First-principles data

With r2SCAN+rVV10, we obtain for CdSc3N (Pm-3m) a V/N of 17.6 Å3/atom. With DFT-r2SCAN, we obtain for rhombohedral CdMn2SnO6 (R3, no. 146) a total magnetic moment per atom of 0.80 μB per atom. With DFT-PBEsol, we obtain for T-yttrium niobate a V/N of 12.1 Å3/atom. In the lab, YNbO4 (C2/c) shows a volume of 12.36 Å³/atom (diffraction). Calculations on FeRh2In (P4/mmm) with DFT-HSE06 yield a V/N of 15.0 Å3/atom. Calculations on trigonal Cd3HgSe2Te2 (P3m1, no. 156) with DFT-PBEsol yield an E_form of -0.39 eV/atom. Calculations on NaLiO (Cmmm) with RPA@r2SCAN (remark: doubtful: the cell and its end members may not have kept one structure) yield an E_mix (ref. Li2O and Na2O, both P42/mnm) of 34.47 meV per atom. With DFT-r2SCAN, we obtain for monoclinic potassium tellurite (Cc, no. 9) an E_form of -1.59 eV/atom. Calculations on cubic MgZn3Se4 (P-43m, no. 215) with WC yield a V/N of 24.0 Å3/atom. Calculations on orthorhombic CaN6 (Fddd, no. 70) with SevenNet-0 (machine-learned potential) yield an E_form of -0.23 eV/atom. Experimentally, it has a formation enthalpy of 46.15 kJ/mol (thermochemical measurement). With SevenNet-0 (machine-learned potential), we obtain for TiCu2Ga (F-43m) a V/N of 13.9 Å3/atom. With MACE-MPA-0 (machine-learned potential), we obtain for orthorhombic Ga2Al2As3Sb (Cmm2, no. 35) (+3% uniaxial strain along [010], other dimensions held) a strain energy E_s of 7.182 meV per atom and a σ (uniaxial, tension positive) of 2.981 GPa. With DFT-PBEsol, we obtain for β-Cu2HgI4 (I-42m) (-1.5% uniaxial strain along [001]) a V/N of 31.5 Å3/atom. Experimentally, unstrained Cu2HgI4 (I-42m) has a volume of 32.45 Å³/atom (diffraction). With DFT-PBEsol, we obtain for 2H-silicon carbide (+4.5% shear strain between [1-100] and [0001]) a strain energy E_s of 9.795 meV per atom and a shearing stress (τ) of 6.722 GPa. With DFT-r2SCAN, we obtain for HP3-silicon disulfide a V/N of 22.3 Å3/atom. As measured, it has a volume of 21.34 Å³/atom (diffraction). With BEEF-vdW, we obtain for orthorhombic Pb3Si2C3 (Fmm2, no. 42) a V/N of 20.7 Å3/atom. Calculations on tetragonal RbAgH3 (I4/mmm, no. 139) with DFT-HSE06 (remark: without LO-TO splitting) yield a top zone-centre optical mode of 1756 cm⁻¹. Calculations on rhombohedral Ba4MgTe5 (R-3m, no. 166) with DFT-PBEsol (remark: without LO-TO splitting) yield a top zone-centre optical mode of 198 cm⁻¹. Calculations on In3GaPSb3 (R3m) (at 1 GPa) with DFT-HSE06 yield a V/N of 30.5 Å3/atom. Calculations on monoclinic Nb2CSe2 (C2/m, no. 12) with HSE06+D3(BJ) yield a D(E) averaged from about 0.4 eV below to about 0.4 eV above E_F of 0.179 states/eV per atom. With DFT-PBEsol, we obtain for Ruddlesden-Popper barium orthostannate (+0.8% biaxial strain in the (001) plane) a lowest q = 0 optical phonon frequency ν_opt (minus sign if imaginary) of 84.01 cm⁻¹, an average ε_∞ of 4.404, a static refractive index n(0) averaged over directions of 2.099 and a linear birefringence (e-ray index minus o-ray index) of 0.038. With DFT-HSE06, we obtain for tetragonal Ir3CuAl4 (P4/mmm, no. 123) a c33 of 291.6 GPa, a c44 of 136.4 GPa, a VRH Poisson's ratio of 0.264, a longitudinal sound speed in the polycrystalline material of 5.617 km/s, a polycrystalline transverse sound velocity of 3.180 km/s and a Debye temperature from elastic constants of 445.0 K. With MEAM (force field), we obtain for VPd2 (Immm) (-1.6% uniaxial strain along [001]) a lowest q = 0 optical phonon frequency ν_opt (minus sign if imaginary) of 134.5 cm⁻¹. With PBEsol+DMFT, we obtain for tetragonal ScPtNiIn (I-4m2, no. 119) a maximum long-time d-shell magnetic moment in the paramagnetic phase of 0.134 μ_B, a max. instantaneous d moment of 0.985 μ_B and a mass enhancement factor of 1.259. Calculations on monoclinic CaMg5Se6 (C2/m, no. 12) (at 2 GPa) with DD-RSH-CAM yield a calculated E_gap of 3.49 eV. With DFT-PBEsol, we obtain for monoclinic Sn5GeSi3C (Cm, no. 8) a V/N of 24.6 Å3/atom. With DFT-HSE06, we obtain for tetragonal RuZn2 (P4/mmm, no. 123) a lowest q = 0 optical phonon frequency ν_opt (minus sign if imaginary) of 91.82 cm⁻¹. Calculations on rhombohedral Rh4Bi4Se3S (R3, no. 146) (+0.8% uniaxial strain along [11-20]) with DFT-r2SCAN yield a calculated E_gap of 0.37 eV. With DFT (LDA), we obtain for orthorhombic B3NP2 (Imm2, no. 44) (-3% uniaxial strain along [010]) a V/N of 9.2 Å3/atom. With DFT-HSE06, we obtain for Pb4S3Se (P4/mmm) a calculated E_g^dir of 0.780 eV. Calculations on rhombohedral AcGaF6 (R-3m, no. 166) (at 16 GPa) with PET-MAD-S 1.6+D3(BJ) (machine-learned potential) yield a V/N of 11.2 Å3/atom. With DFT-PBEsol, we obtain for tetragonal scandium oxybromide (P4/nmm, no. 129) (remark: without LO-TO splitting) a top zone-centre optical mode of 596 cm⁻¹. With mBEEF, we obtain for LaYIn2S6 (Pmn21) a directionally averaged hole effective mass (harmonic mean) of 0.714 m₀.